DFT (PBEsol) predicts that α-bismuth triborate (remark: doubtful: it includes the strain energy of another functional's geometry) has an E_f of -2.20 eV/atom.
DFT (PBE) predicts that Pb2SnTiO6 in No. 25 (fixed Ba2SnTiO6 cell) (remark: without LO-TO splitting) has a maximum zone-center phonon frequency (no LO-TO splitting) of 671 cm^-1.
r²SCAN+D4 predicts that Mg3Al2O6 in No. 160 (under biaxial strain of +0.8% in the (0001) plane) has an effective mass of electrons of 0.36 m_0.
GFN1-xTB (tight binding) predicts that Ga3PAs2 in No. 9 (under biaxial strain of +0.75% in the (010) plane) has a strain energy of 0.942 meV per atom and a mean biaxial stress (tension positive) of 0.870 GPa.
DFT-LDA gives rock-salt InN in Fm-3m a cell volume per atom of 12.4 Å3/atom. In experiments on InN (P63mc), the volume is 15.39 Å³/atom (diffraction).
PBE+D3 predicts that 2H-SiC in P63mc (-1.5% uniaxial strain along [11-20]) has a theoretical direct band gap of 4.008 eV. When unstrained SiC (3C, F-43m) is measured, the smallest direct gap is 5.8 eV (X5v-X1c critical point transition, assigned with band calculation, reflectivity).
PET-MAD-S 1.6+D3(BJ) (machine-learned potential) gives ordered In0.75Ga0.25Te0.25Se0.75 in No. 6 a frequency of the lowest Γ-point optical mode (negative values denote imaginary frequencies) of 38.61 cm^-1.
r2SCAN meta-GGA predicts that ordered SnSe0.5Te1.5 in No. 156 (remark: doubtful: it includes the strain energy of another functional's geometry) has an E_f of -0.05 eV/atom.
SCAN gives Co3NiSi8 in No. 221 a near-Fermi-level density of states (DOS, window half-width ≈ 0.4 eV) of 0.280 states/eV per atom.
rSCAN gives LiIn in Pm-3m a near-Fermi-level density of states (DOS, window half-width ≈ 0.2 eV) of 0.279 states/eV per atom and an average Fermi velocity of 12.95 10⁵ m/s.
SevenNet-l3i5+D3(BJ) (machine-learned potential) predicts that ferroelectric lithium tantalate in No. 161 has an energy relative to the Cmcm phase of -201.8 meV per atom.
SevenNet-l3i5 (machine-learned potential) predicts that ordered Mg0.5Zn0.5Br2 in No. 65 (remark: doubtful: the cell is unstable against strain in DFT) has a polycrystalline shear modulus in the Voigt-Reuss-Hill approximation of 9.87 GPa and an E_Hill of 25.82 GPa.